Computed values

| formula | symmetry | lab value | method | remark | atomic volume [Å^3/atom] |
|---|---|---|---|---|---|
| Sc4Se3STe2 | Cm | - | r²SCAN+rVV10 | - | 25 |
| tetragonal NiFeCu₂Zr₈ | P422 | - | r²SCAN | - | 19 |
| orthorhombic CrInCs₂I₃Cl₃ | Fmm2 | - | GGA-PBEsol | - | 35 |
| ZrV6MnFe | Cm | - | r²SCAN | - | 13 |
| Mg3Y4Co2 | P2/m | - | HSE06 | - | 24 |
| monoclinic Ni₃Pd₂Pt₂Fe | P2/m | - | MACE-MPA-0 (machine-learned potential) | - | 14 |
| trigonal Co₂HfP₂ | P-3m1 | - | r²SCAN | - | 14 |
| indium antimonide-IV | Cmcm | InSb (F-43m): volume 33.98 Å³/atom (diffraction) | GGA-PBEsol | - | 27 |
| trigonal Bi₂Sn₂Cu₃Au | P3m1 | - | r²SCAN | - | 21 |
| Zr4FeGa | P4/mcc | - | r²SCAN | - | 20 |
| orthorhombic GaCd₂NO₂ | Cmc2₁ | - | HSE06 | - | 14 |
| MgY5Sc4 | P4/mmm | - | PET-OMAD-S (machine-learned potential) | - | 27 |
| tetragonal Sn₂Ca₂Se₃S | I4/mmm | - | WC | - | 25 |
| hexagonal tin dioxide | P6₂22 | SnO2 (P42/mnm): volume 11.92 Å³/atom (diffraction) | MACE-MPA-0 (machine-learned potential) | - | 23 |
| RbSc5Te8 | C2/m | - | GGA-PBEsol | - | 30 |
| triclinic VAg₂BaSeS₃ | P1 | - | GGA-PBEsol | - | 23 |
| tetragonal VTiO₄ | I4₁md | - | GGA-PBEsol | - | 10 |
| orthorhombic La₂Ba₂SbAs | Cmcm | - | r²SCAN | - | 36 |
| orthorhombic PbBiRu | Fdd2 | - | HSE06 | - | 24 |
| tetragonal vanadium monoxide | P4/nmm | VO (Fm-3m): volume 8.74 Å³/atom (diffraction) | SevenNet-l3i5 (machine-learned potential) | doubtful: it relaxed to a cell whose proportions differ from the given one's by over 8% | 11 |
| K4Au4SeS7 | Imm2 | - | r²SCAN | - | 25 |
| Ta5Si | Cmmm | - | PET-OMat-S (machine-learned potential) | - | 17 |
| monoclinic ZnLi₂SiS₂Te₂ | C2 | - | SOGGA | - | 23 |
| orthorhombic NbZr₃N₃ | Cmcm | - | r²SCAN | - | 13 |
| tetragonal Ga₃CuBa | I4mm | - | r²SCAN+D3(BJ)-ATM | - | 21 |
| CrB-type VB | Cmcm | volume 9.43 Å³/atom (diffraction) | GGA-PBEsol | - | 9 |
| orthorhombic Al₂Ga₂PSb₃ | Pmm2 | - | GAM | - | 28 |
| monoclinic Ni₁₀Pd₄CoFe | C2/m | - | GGA-PBEsol | - | 12 |
| Ca2PtCuAl4 | Pm | - | HSE06 | - | 20 |
| tetragonal Al₂OsB₂ | P4/mbm | - | GGA-PBEsol | - | 10 |
| Ba7SrGe4As8 | P1 | - | PET-OMAD-S (machine-learned potential) | - | 30 |
| orthorhombic PbZn₂AgBa | Imm2 | - | r²SCAN | - | 25 |